Calculated properties

Q: What does HSE03 give for niobium germanium carbide MAX phase (remark: without LO-TO splitting)?
A: The maximum zone-center phonon frequency (no LO-TO splitting) is 633 1/cm.

Task: estimate the DFT-PBEsol result for rhombohedral Hg7S4Te3 (R3m) (remark: without LO-TO splitting).
Answer: maximum zone-center phonon frequency (no LO-TO splitting) 270 1/cm

Task: estimate the DFT-PBEsol result for tetragonal AlAs2B (P-4m2) (ε_biax = -1% in the (001) plane) (remark: without LO-TO splitting).
Answer: maximum zone-center phonon frequency (no LO-TO splitting) 612 1/cm

Q: What does PET-MAD-S 1.6 (machine-learned potential) give for trigonal CdCsLiS2 (P3m1) (remark: without LO-TO splitting)?
A: The maximum zone-center phonon frequency (no LO-TO splitting) is 320 1/cm.

Q: What does DFT (r2SCAN) give for monoclinic BBaLiO3 (C2/m) (remark: without LO-TO splitting)?
A: The maximum zone-center phonon frequency (no LO-TO splitting) is 1222 1/cm.

Q: What does PET-MAD-S 1.6 (machine-learned potential) give for orthorhombic Ge2Si2TiZr (F222) (remark: without LO-TO splitting)?
A: The maximum zone-center phonon frequency (no LO-TO splitting) is 372 1/cm.

Task: estimate the HSE06+D3 result for monoclinic BrGa2ITe2 (Cm) (remark: without LO-TO splitting).
Answer: maximum zone-center phonon frequency (no LO-TO splitting) 294 1/cm

Q: What does MACE-MPA-0 (machine-learned potential) give for V4AuC2S (P-6m2) (remark: without LO-TO splitting)?
A: The maximum zone-center phonon frequency (no LO-TO splitting) is 545 1/cm.

Q: What does hybrid DFT (HSE06) give for monoclinic F2NaO2 (C2/m) (remark: without LO-TO splitting)?
A: The maximum zone-center phonon frequency (no LO-TO splitting) is 1826 1/cm.

Task: estimate the PET-MAD-S 1.6 (machine-learned potential) result for monoclinic AsGe5Nb3 (C2) (remark: without LO-TO splitting).
Answer: maximum zone-center phonon frequency (no LO-TO splitting) 249 1/cm

Q: What does DFT-PBEsol give for Cu5Sn (R32) (remark: without LO-TO splitting)?
A: The maximum zone-center phonon frequency (no LO-TO splitting) is 236 1/cm.

Task: estimate the PET-OMat-S (machine-learned potential) result for AlCHf2 MAX phase (P63/mmc) (remark: without LO-TO splitting).
Answer: maximum zone-center phonon frequency (no LO-TO splitting) 597 1/cm

Q: What does HSE06+D3(BJ) give for tetragonal BiGa4Sb3 (I4mm) (remark: without LO-TO splitting)?
A: The maximum zone-center phonon frequency (no LO-TO splitting) is 199 1/cm.

Task: estimate the hybrid DFT (HSE06) result for CaZr2Ir2 (I4/mmm) (-1.5% biaxial strain in the (001) plane) (remark: without LO-TO splitting).
Answer: maximum zone-center phonon frequency (no LO-TO splitting) 247 1/cm

Q: What does PET-OMAD-S (machine-learned potential) give for ScInN2 (P2/m) (remark: without LO-TO splitting)?
A: The maximum zone-center phonon frequency (no LO-TO splitting) is 588 1/cm.

Task: estimate the SevenNet-l3i5 (machine-learned potential) result for rhombohedral CuSr (R-3m) (uniaxial strain ε = -1% along [0001]) (remark: without LO-TO splitting).
Answer: maximum zone-center phonon frequency (no LO-TO splitting) 200 1/cm

Task: estimate the DFT (r2SCAN) result for monoclinic As2BaHfO8 (C2/m) (lattice fixed to that of BaHfP2O8) (remark: without LO-TO splitting).
Answer: maximum zone-center phonon frequency (no LO-TO splitting) 985 1/cm

Q: What does PET-MAD-S 1.6 (machine-learned potential) give for ZrAuGe2 (P4/mmm) (remark: without LO-TO splitting)?
A: The maximum zone-center phonon frequency (no LO-TO splitting) is 215 1/cm.

As measured, HgTe (zinc blende, F-43m) has a highest zone-centre phonon of 116 cm⁻¹ (film, 1.5 K, resonant Raman scattering).
Task: estimate the MACE-MPA-0 (machine-learned potential) result for coloradoite (mercury telluride) (-4.5% biaxial strain parallel to (001), zero out-of-plane strain) (remark: without LO-TO splitting).
Answer: maximum zone-center phonon frequency (no LO-TO splitting) 123 1/cm

Task: estimate the r2SCAN+D3(BJ) result for vacancy-ordered double perovskite Cs2ZrBr6 (Fm-3m) (remark: without LO-TO splitting).
Answer: maximum zone-center phonon frequency (no LO-TO splitting) 226 1/cm

Task: estimate the hybrid DFT (HSE06) result for Sc2S (P63mc) (remark: without LO-TO splitting).
Answer: maximum zone-center phonon frequency (no LO-TO splitting) 340 1/cm

Task: estimate the DFT-PBEsol result for trigonal AlF6K2 (P-3m1) (remark: without LO-TO splitting).
Answer: maximum zone-center phonon frequency (no LO-TO splitting) 558 1/cm

Task: estimate the DFT-PBEsol result for rhombohedral ordered GaP0.75As0.25 (R-3m) (remark: without LO-TO splitting).
Answer: maximum zone-center phonon frequency (no LO-TO splitting) 247 1/cm

Task: estimate the SevenNet-0 (machine-learned potential) result for hexagonal Cu2Sr (P6/mmm) (lattice fixed to that of SrZn2) (remark: without LO-TO splitting).
Answer: maximum zone-center phonon frequency (no LO-TO splitting) 109 1/cm

Q: What does vdW-DF give for cubic Ag5Ba (F-43m) (remark: without LO-TO splitting)?
A: The maximum zone-center phonon frequency (no LO-TO splitting) is 176 1/cm.

Measurements on unstrained Si (4-layer polytype, P63/mmc) find a highest zone-centre phonon of 516 cm⁻¹ (powder, Raman at room temperature).
Task: estimate the WC result for 2H-silicon (uniaxially strained by +1% along [0001], zero transverse strain) (remark: without LO-TO splitting).
Answer: maximum zone-center phonon frequency (no LO-TO splitting) 506 1/cm

Task: estimate the PET-MAD-S 1.6+D3(BJ) (machine-learned potential) result for tetragonal Cl2CuK (I-42d) (remark: doubtful: it relaxed to a cell whose proportions differ from the given one's by over 8%; without LO-TO splitting).
Answer: maximum zone-center phonon frequency (no LO-TO splitting) 265 1/cm

Q: What does optB88-vdW give for trigonal As2BaCaLi2 (P-3m1) (lattice fixed to that of Li2BaCaP2) (remark: without LO-TO splitting)?
A: The maximum zone-center phonon frequency (no LO-TO splitting) is 448 1/cm.

Q: What does hybrid DFT (HSE06) give for Cd3HgSe4 (R3m) (remark: without LO-TO splitting)?
A: The maximum zone-center phonon frequency (no LO-TO splitting) is 194 1/cm.

Q: What does DFT-PBEsol give for rhombohedral Ge5SSeTe3 (R3m) (remark: doubtful: it relaxed to a cell whose proportions differ from the given one's by over 8%; without LO-TO splitting)?
A: The maximum zone-center phonon frequency (no LO-TO splitting) is 295 1/cm.

Task: estimate the hybrid DFT (HSE06) result for tetragonal CuS2Sc (P-421m) (remark: without LO-TO splitting).
Answer: maximum zone-center phonon frequency (no LO-TO splitting) 363 1/cm

Task: estimate the PET-OMAD-S (machine-learned potential) result for tetragonal TaTe4 (tantalum tetratelluride) (P4/mcc) (uniaxial strain ε = +1.6% along [001]) (remark: without LO-TO splitting).
Answer: maximum zone-center phonon frequency (no LO-TO splitting) 184 1/cm